MnIrTe in F-43m, No. 216 | r2SCAN meta-GGA | formation energy: -0.3 eV/atom
NiTiF8 in C2/m, No. 12 | r2SCAN+rVV10 | formation energy: -2.6 eV/atom
valentinite (antimony trioxide) | r2SCAN+rVV10 | formation energy: -1.4 eV/atom; vs experiment: formation enthalpy -165.4 kcal/mol (orthorhombic)
chalcopyrite-type zinc germanium phosphide | HSE06 hybrid DFT | formation energy: -0.3 eV/atom; vs experiment: formation enthalpy -96.7 kJ/mol
Ni2Mo3O8 in P63mc, No. 186 | r2SCAN+rVV10 | formation energy: -1.9 eV/atom
Cu3PSe2S2 in Pmn21 | r2SCAN meta-GGA | formation energy: -0.3 eV/atom
Hf2SnO5 in C2/c | HSE06 hybrid DFT | formation energy: -3.0 eV/atom
LiCaPd in P4/nmm | r2SCAN meta-GGA | formation energy: -0.5 eV/atom
CsKSiAs2 in C2/m | r2SCAN+rVV10 | formation energy: -0.6 eV/atom
TlSbO4 in C2/c, No. 15 | r2SCAN meta-GGA | formation energy: -1.1 eV/atom
HT-lithium cobalt oxide | r2SCAN meta-GGA | formation energy: -1.8 eV/atom; vs experiment: formation enthalpy -679.6 kJ/mol (powder, 300 K)
BaScSiO4F in C2/c | r2SCAN meta-GGA | formation energy: -3.5 eV/atom
TiS2 (titanium disulfide) in C2/m, No. 12 | r2SCAN+rVV10 | formation energy: -1.5 eV/atom; vs experiment: TiS2 (P-3m1): formation enthalpy -407 kJ/mol (powder, thermochemical tables of Kubaschewski et al.)
β-FeB in Pnma | r2SCAN meta-GGA | formation energy: -0.2 eV/atom; vs experiment: formation enthalpy -71.2 kJ/mol (powder, 298 K)
Ta4N5 in I4/m, No. 87 | r2SCAN meta-GGA | formation energy: -1.3 eV/atom
Sr2Zn3O5 in Immm, No. 71 | HSE06 hybrid DFT | formation energy: -1.9 eV/atom
Li3TaO4 (lithium orthotantalate) in Pmn21, No. 31 | r2SCAN meta-GGA | formation energy: -2.7 eV/atom
CsScRu(CN)6 in F-43m | r2SCAN meta-GGA | formation energy: -0.4 eV/atom
NbZn2Al in P4/mmm, No. 123 | r2SCAN meta-GGA | formation energy: -0.3 eV/atom
YAlTe3 in Cmc21, No. 36 | HSE06+D3 | formation energy: -1.1 eV/atom
Al32AsP31 in Pm | r2SCAN meta-GGA | formation energy: -0.7 eV/atom
Ta2W7 in P-1, No. 2 | r2SCAN meta-GGA | formation energy: -0.1 eV/atom
Nb5P4 in I4/m, No. 87 | r2SCAN meta-GGA | formation energy: -0.9 eV/atom
KAu3S2 in P-3m1, No. 164 | r2SCAN meta-GGA | formation energy: -0.5 eV/atom